DFT results

When cubic RuSi₂ (Fm3̄m, cubic) (using the CoSi₂ cell parameters) is calculated with DFT (PBE) (remark: without LO-TO splitting), the maximum zone-center phonon frequency (no LO-TO splitting) is 380 cm⁻¹.

In experiments on Re (P63/mmc) at ambient pressure, the volume is 14.71 Å³/atom (diffraction). We ran PET-OMAD-S (machine-learned potential) on hcp Re (at p = 10 GPa) and found that its V/N is 14.1 Å3/atom.

When rhombohedral ordered AlAs₀.₅Sb₀.₅ (R3m, rhombohedral) (strained +2.4% in shear between [0001] and [11̄00]) is calculated with DFT (PBEsol) (remark: without LO-TO splitting), the maximum zone-center phonon frequency (no LO-TO splitting) is 355 cm⁻¹.

When tetragonal LaYNb₂O₈ (I4̄, tetragonal) is calculated with DFT (PBE) (remark: doubtful), the CBM effective mass is 3.37 m_e.

In experiments on Ta2Si (tetragonal, I4/mcm), the formation enthalpy is -125.6 kJ/mol. When trigonal Ta₂Si (P3̄m1, trigonal) is calculated with r2SCAN meta-GGA (remark: doubtful: it includes the strain energy of another functional's geometry), the ΔHf is 0.00 eV/atom.

When tetragonal RuNiAl₂ (P4/mmm, tetragonal) is calculated with LAK, the V/N is 12.9 Å3/atom.

When monoclinic Ti₄Mo₄C₅ (Cm, monoclinic) (+2% isotropic strain within the (010) plane) is calculated with r2SCAN meta-GGA, the density of electronic states g(E) within roughly 0.4 eV on either side of the Fermi level is 0.504 states/eV per atom, the elastic strain energy is 13.31 meV atom⁻¹ and the average in-plane stress (tensile positive) is 8.578 GPa.

When trigonal Fe₃SSe₂ (P3̄m1, trigonal) is calculated with SevenNet-l3i5 (machine-learned potential), the Voigt–Reuss–Hill shear modulus is 18.77 GPa, the Hill-averaged Young's modulus is 52.30 GPa and the energy per atom referenced to the P6̄m2 atomic arrangement is 2.774 meV atom⁻¹.

Experiment gives K2As2SnS6 (P-3) an optical gap of 1.89 eV (at an unstated temperature, by diffuse reflectance, on a powder). We ran rev-vdW-DF2 on K2As2SnS6 (P-3) (on the lattice of Tl2As2SnS6) and found that its calculated E_gap is 1.02 eV.

When tetragonal BaSrIrO₄ (I4mm, tetragonal) (-2.4% isotropic strain within the (001) plane) is calculated with DFT (PBEsol), the density of electronic states g(E) within roughly 0.2 eV on either side of the Fermi level is 0.492 states/eV per atom, the elastic strain energy is 19.02 meV atom⁻¹ and the average in-plane stress (tensile positive) is -9.508 GPa.

We ran PBE+U on monoclinic SrCrSiO₅ (C2/c, monoclinic) and found that its largest local spin magnetic moment μ_spin is 2.270 Bohr magnetons.

We ran GFN1-xTB (tight binding) on monoclinic SnSi₅C₆ (Cm, monoclinic) (+0.75% uniaxial deformation along [001]) and found that its V/N is 11.6 Å3/atom.

When ceria (CeO₂) (Fm3̄m, cubic) is calculated with MACE-MPA-0 (machine-learned potential), the relative energy (anatase structure taken as zero) is -150.2 meV atom⁻¹.

We ran DFT-LDA on GaSc2BN4 (Pm) (on the lattice of GaAl2BN4) and found that its harmonic mean of the directional hole effective masses is 1.419 m_e.

When a 2D sheet of TaWS₂Se₂ is calculated with DFT (PBE) (remark: doubtful), the work function Φ is 4.91 eV.

When trigonal LuAgZnP₂ (P3m1, trigonal) is calculated with DFT (PBEsol) (remark: doubtful), the static εr is 31.4.

When tetragonal NaGaTe₂ (I4̄2d, tetragonal) is calculated with r2SCAN meta-GGA, the crystal density is 4.270 g/cm^3, the average nearest-neighbour interatomic distance is 2.747 Å, the cell parameter a is 7.147 Å, the unit-cell edge length c is 10.60 Å and the mean Na-site bond distance (CN = 4) is 3.114 Å.

We ran HSE06 hybrid DFT on MgNiTi2O6 (R3) (-1% biaxial strain in the (0001) plane) and found that its net spin moment is 0.20 Bohr magnetons per atom.

We ran PBE+D3(BJ) on orthorhombic SiCO₄ (Cmmm, orthorhombic) and found that its CBM effective mass is 0.55 m_e.

When trigonal LaYS₃ (P3m1, trigonal) (+0.5% uniaxial deformation along [112̄0]) is calculated with MACE-MPA-0+D3(BJ) (machine-learned potential), the elastic strain energy is 0.048 meV atom⁻¹ and the stress along the uniaxial loading direction (positive for tension) is 0.125 GPa.

When ZrSiO4 (zircon, I41/amd) is measured, the transverse speed of sound is 4.828 km/s (single crystal, 298 K, Hill average from single-crystal elastic constants, ultrasonic pulse) and the Debye temperature is 725 K (from elastic constants). When ZrSiO4 (zircon, metamict) is measured, the longitudinal speed of sound is 8.308 km/s (single crystal, 298 K, metamict (radiation-damaged), Hill average from single-crystal elastic constants, ultrasonic pulse). When cubic ZrSiO₄ (F4̄3m, cubic) is calculated with MACE-MPA-0 (machine-learned potential), the longitudinal wave speed cL in a polycrystal is 7.560 km/s, the polycrystalline shear wave velocity is 2.717 km/s and the elastic Debye temperature θD is 318.0 K.

We ran MACE-MPA-0 (machine-learned potential) on BaPbO2 (P4/mmm) and found that its ΔHf is -1.84 eV/atom.

When tetragonal SnO is calculated with r2SCAN+D3(BJ)-ATM (remark: without LO-TO splitting), the maximum zone-center phonon frequency (no LO-TO splitting) is 477 cm⁻¹.

We ran DFT (PBEsol) on cubic Ba₂TiRuO₆ (Fm3̄m, cubic) and found that its V/N is 12.5 Å3/atom.